Ca2 Cu1 Fe1 O3 Se1 (space group P4/nmm)
functional: r2SCAN
site magnetic moment (max.): 3.60 Bohr magnetons
magnetization: 0.00 T
energy change from FM to the most stable non-FM ordering: -268 meV per magnetic atom
expt.: Ca2 Cu1 Fe1 O3 Se1 (P-42m): ordered moment = 4.02 μB (for Fe, 8 K, neutron powder diffraction)

H6 Ni1 O6 Si1 (space group R3)
functional: r²SCAN+U+rVV10
remark: the magnetic order is undecided
site magnetic moment (max.): 1.72 Bohr magnetons
magnetization: 0.25 T
energy change from FM to the most stable non-FM ordering: 0.0 meV per magnetic atom

Cr1 F6 Fe1 Tl1 (space group P4_2/mmc)
functional: r²SCAN+U
site magnetic moment (max.): 3.51 Bohr magnetons
magnetization: 0.62 T
energy change from FM to the most stable non-FM ordering: 4.7 meV per magnetic atom

La2CeAu3Te3 (space group P-62m)
functional: PBE
site magnetic moment (max.): 0.90 Bohr magnetons
magnetization: 0.00 T
magnitude of the spin polarization at the Fermi level: 0.0 %
energy change from FM to the most stable non-FM ordering: -30 meV per magnetic atom

Fe1 Ni1 Si1 (space group Pnma)
functional: PBE
site magnetic moment (max.): 1.70 Bohr magnetons
magnetization: 0.59 T
magnitude of the spin polarization at the Fermi level: 67 %
energy change from FM to the most stable non-FM ordering: 42.1 meV per magnetic atom

Cu1 F8 Mn2 Na1 (space group P2)
functional: r2SCAN
site magnetic moment (max.): 4.06 Bohr magnetons
magnetization: 0.64 T
energy change from FM to the most stable non-FM ordering: -58 meV per magnetic atom

UPdBi (space group P63mc)
functional: r2SCAN
site magnetic moment (max.): 2.66 Bohr magnetons
magnetization: 0.00 T
magnitude of the spin polarization at the Fermi level: 0.0 %
energy change from FM to the most stable non-FM ordering: -8 meV per magnetic atom

Mn7Rh3 (space group Cmmm)
functional: r2SCAN
site magnetic moment (max.): 3.82 Bohr magnetons
magnetization: 0.00 T
magnitude of the spin polarization at the Fermi level: 0.0 %
energy change from FM to the most stable non-FM ordering: -267 meV per magnetic atom

Bi4 Pb1 Rb1 Ti3 (space group P6/mmm)
functional: r2SCAN
site magnetic moment (max.): 0.54 Bohr magnetons
magnetization: 0.08 T
magnitude of the spin polarization at the Fermi level: 56 %
energy change from FM to the most stable non-FM ordering: 0.0 meV per magnetic atom

LaCrO3 (space group Pm-3m)
functional: r²SCAN+U
site magnetic moment (max.): 2.31 Bohr magnetons
magnetization: 0.00 T
energy change from FM to the most stable non-FM ordering: -128 meV per magnetic atom
expt.: LaCrO3 (orthorhombic perovskite, Pnma): ordered moment = 2.5 μB (for Cr, neutron diffraction)

Li4 Mo5 O10 (space group C2/m)
functional: r²SCAN+U
site magnetic moment (max.): 1.69 Bohr magnetons
magnetization: 0.11 T
energy change from FM to the most stable non-FM ordering: -154 meV per magnetic atom

LaNiO3 (space group R-3c)
functional: PBE
site magnetic moment (max.): 0.45 Bohr magnetons
magnetization: 0.11 T
magnitude of the spin polarization at the Fermi level: 38 %
energy change from FM to the most stable non-FM ordering: 3 meV per magnetic atom

sodium tetrafluoroferrate (NaFeF4) (space group P2_1/c)
functional: r²SCAN+U
site magnetic moment (max.): 4.02 Bohr magnetons
magnetization: 0.00 T
energy change from FM to the most stable non-FM ordering: -63 meV per magnetic atom

CoRhO4 (space group P2/m)
functional: r2SCAN
site magnetic moment (max.): 0.54 Bohr magnetons
magnetization: 0.37 T
magnitude of the spin polarization at the Fermi level: 11 %
energy change from FM to the most stable non-FM ordering: 9 meV per magnetic atom

Co1 Li2 Sn1 (space group F-43m)
functional: PBE
site magnetic moment (max.): 0.76 Bohr magnetons
magnetization: 0.00 T
magnitude of the spin polarization at the Fermi level: 0.0 %
energy change from FM to the most stable non-FM ordering: -5 meV per magnetic atom

Cl2 Ni1 O2 Sr2 (space group I4/mmm)
functional: PBE
site magnetic moment (max.): 0.74 Bohr magnetons
magnetization: 0.08 T
magnitude of the spin polarization at the Fermi level: 61 %
energy change from FM to the most stable non-FM ordering: 0.0 meV per magnetic atom

Cu3 Mn4 O12 Sr1 (space group Im-3)
functional: PBE
site magnetic moment (max.): 2.27 Bohr magnetons
magnetization: 0.54 T
energy change from FM to the most stable non-FM ordering: 38 meV per magnetic atom

B10 Mn3 (space group P-1)
functional: r2SCAN
site magnetic moment (max.): 0.92 Bohr magnetons
magnetization: 0.00 T
magnitude of the spin polarization at the Fermi level: 0.0 %

herbertsmithite (Cu3Zn(OH)6Cl2)
functional: r²SCAN+rVV10
remark: the magnetic order is undecided
site magnetic moment (max.): 0.68 Bohr magnetons
magnetization: 0.00 T
energy change from FM to the most stable non-FM ordering: -26 meV per magnetic atom

maricite-type AgMnVO4
functional: r²SCAN+U
site magnetic moment (max.): 4.15 Bohr magnetons
magnetization: 0.00 T
energy change from FM to the most stable non-FM ordering: -5 meV per magnetic atom

Li1 N2 Sr1 (space group Amm2)
functional: r2SCAN
remark: the magnetic order is undecided
site magnetic moment (max.): 0.18 Bohr magnetons
magnetization: 0.00 T
magnitude of the spin polarization at the Fermi level: 0.0 %
energy change from FM to the most stable non-FM ordering: -1 meV per magnetic atom

Cl7 Mn1 Na1 Ti1 (space group R3)
functional: PBE
site magnetic moment (max.): 4.01 Bohr magnetons
magnetization: 0.00 T
energy change from FM to the most stable non-FM ordering: 0.0 meV per magnetic atom

rubidium tetrachloromanganate(II) (Rb2MnCl4) (space group I4/mmm)
functional: r²SCAN+U
site magnetic moment (max.): 4.47 Bohr magnetons
magnetization: 0.00 T
energy change from FM to the most stable non-FM ordering: -30 meV per magnetic atom
expt.: ordered moment = 4.4 μB (tetragonal, for Mn, 4.2 K)

Al1 Ru3 Tm2 (space group P6_3/mmc)
functional: r2SCAN
remark: 4f moments left out
site magnetic moment (max.): 0.83 Bohr magnetons
magnetization: 0.24 T
magnitude of the spin polarization at the Fermi level: 4 %
energy change from FM to the most stable non-FM ordering: 8 meV per magnetic atom

Na3Co4S8 (space group P-3m1)
functional: PBE
site magnetic moment (max.): 0.10 Bohr magnetons
magnetization: 0.03 T
magnitude of the spin polarization at the Fermi level: 26 %
energy change from FM to the most stable non-FM ordering: 0.0 meV per magnetic atom

K1 O3 V2 (space group Cm)
functional: r²SCAN+U
site magnetic moment (max.): 1.83 Bohr magnetons
magnetization: 0.00 T
energy change from FM to the most stable non-FM ordering: -99.4 meV per magnetic atom

Al1 Fe2 Ni1 (space group P4_2/mmc)
functional: PBE
site magnetic moment (max.): 2.63 Bohr magnetons
magnetization: 1.13 T
magnitude of the spin polarization at the Fermi level: 24 %
energy change from FM to the most stable non-FM ordering: 108 meV per magnetic atom
expt.: Al1 Fe2 Ni1 (inverse Heusler, Hg2CuTi type, F-43m): saturation moment per atom = 1.115 μB (SQUID magnetometry)

Al1 Mn1 Pt1 (space group P6_3/mmc)
functional: r2SCAN
site magnetic moment (max.): 3.96 Bohr magnetons
magnetization: 1.05 T
magnitude of the spin polarization at the Fermi level: 1 %
energy change from FM to the most stable non-FM ordering: 5 meV per magnetic atom

Br4 Cl4 Mn3 (space group C2/m)
functional: r²SCAN+rVV10
site magnetic moment (max.): 4.39 Bohr magnetons
magnetization: 0.13 T
magnitude of the spin polarization at the Fermi level: 18 %
energy change from FM to the most stable non-FM ordering: -7 meV per magnetic atom

Pd3Pt4Cu4 (space group R-3m)
functional: r2SCAN
remark: the magnetic order is undecided
site magnetic moment (max.): 0.39 Bohr magnetons
magnetization: 0.06 T
magnitude of the spin polarization at the Fermi level: 22 %
energy change from FM to the most stable non-FM ordering: -0.5 meV per magnetic atom

Ac4 F2 S3 (space group R-3m)
functional: r²SCAN+rVV10
site magnetic moment (max.): 0.03 Bohr magnetons
magnetization: 0.03 T
magnitude of the spin polarization at the Fermi level: 0.0 %
energy change from FM to the most stable non-FM ordering: 16.1 meV per magnetic atom

Br5 Cs3 Mn1 (space group I4/mcm)
functional: r²SCAN+U+rVV10
remark: the magnetic order is undecided
site magnetic moment (max.): 4.40 Bohr magnetons
magnetization: 0.17 T
energy change from FM to the most stable non-FM ordering: 0.0 meV per magnetic atom